First-principles data

* Al1 Cd1 Ga1 S4 (space group #82), -3% biaxial strain in the (110) plane, other dimensions held: mBJ calculated lowest direct band-gap energy E_dir 3.677 eV
* Ge3Si3N8 (space group Imm2): PBEsol+D3 calculated lowest direct band-gap energy E_dir 1.999 eV
* YTaO4 (space group Cmmm): r2SCAN0 calculated lowest direct band-gap energy E_dir 5.393 eV [observed: YTaO4 (C2/c): band gap = 5.0 eV (transmittance)]
* ordered GeSe0.4Te0.6 (space group #166), at 2 GPa: DFT (LDA) (remark: doubtful: the gap is so narrow that the bands may be crossed or inverted) calculated lowest direct band-gap energy E_dir 0.185 eV